First-principles data

Crystal  Space group  System  lab value  Functional  Remark  Result
monoclinic Hf3TiO8  P2/m, #10  under 6 GPa pressure  -  r²SCANh  -  calculated minimum direct band gap 3.736 eV
CdMn3Te4  P-3m1  no spin  -  DFT (r2SCAN)  doubtful: it includes the strain energy of another functional's geometry  energy relative to the FM-initialized state 1700 meV per Mn atom
cubic ruthenium ditelluride  -  +3% (001) biaxial strain  -  DFT (r2SCAN)  -  energy relative to the unstrained structure 33.74 meV atom⁻¹; mean in-plane stress σ∥ (positive = tensile) 7.569 GPa
orthorhombic Ta2AsP  Imm2, #44  -1% (001) biaxial strain  -  vdW-DF-C09  -  volume per atom 16.3 Å³/atom
cubic LaSnAlTiO6  F-43m, #216  -  -  MACE-MPA-0 (machine-learned potential)  -  formation energy -2.89 eV/atom
rhombohedral La2FeAlO6  R-3, #148  -3% strain applied along the [0001] axis  -  DFT (PBE)  -  magnetization M 0.48 μB per atom
hexagonal LiGaGe  P63mc, #186  +2% (0001) biaxial strain, out-of-plane dimension fixed  -  AM05  -  electronic DOS in a window of about ±0.2 eV centered on the Fermi energy 0.099 states/eV per atom; energy relative to the unstrained structure 7.176 meV atom⁻¹; mean in-plane stress σ∥ (positive = tensile) 2.896 GPa
orthorhombic Na2Li2CrO4  Cmcm, #63  -  -  PBE+U  -  unit-cell edge length a 8.138 Å; b lattice parameter 8.297 Å; c-axis lattice parameter 6.342 Å
L12 FePd3  Pm-3m, #221  -  ordered moment = 2.73 μB (ordered AuCu3 type, for Fe)  WC  -  electronic DOS in a window of about ±0.2 eV centered on the Fermi energy 0.847 states/eV per atom; average band velocity magnitude at EF 2.807 10⁵ m/s; spin polarisation in the vicinity of the Fermi level -47.29 %; largest on-site spin moment 3.286 Bohr magnetons
monoclinic TaWMo2Se8  Cm, #8  +2.25% strain applied along the [010] axis  -  GFN1-xTB (tight binding)  -  calculated band-gap energy 0.00 eV
rhombohedral LiBiO3 (lithium bismuthate)  R-3, #148  -  -  MACE-MPA-0 (machine-learned potential)  without LO-TO splitting  top zone-centre optical mode 558 cm⁻¹
ZrSiC2  P3m1  at 3 GPa  -  DFT (PBEsol)  -  unit-cell edge length a 3.277 Å; c-axis lattice parameter 38.90 Å; ρ 4.605 g/cm3; mean nearest-neighbour distance 1.974 Å; minimum first-shell distance around Si 1.840 Å; distance from Si to its farthest first-shell neighbor 1.979 Å
orthorhombic CoWP  Pnma, #62  under 3 GPa pressure  -  PET-MAD-S 1.6 (machine-learned potential)  -  volume per atom 11.9 Å³/atom
trigonal Mg3CdZn2S6  P3m1, #156  -  -  DFT (PBEsol)  -  C13 43.79 GPa; C33 110.0 GPa; C44 17.12 GPa; Poisson's ratio (Voigt–Reuss–Hill average) 0.353; longitudinal wave velocity of the polycrystalline aggregate 5.338 km s⁻¹; polycrystalline transverse sound velocity 2.543 km s⁻¹
cubic Ag3Zn  Pm-3m, #221  -  -  DFT (PBE)  without LO-TO splitting  top zone-centre optical mode 160 cm⁻¹
orthorhombic ScTaO4 (scandium tantalate)  Pnc2, #30  -1.6% strain applied along the [001] axis  -  HSE06+D3(BJ)  -  calculated minimum direct band gap 5.234 eV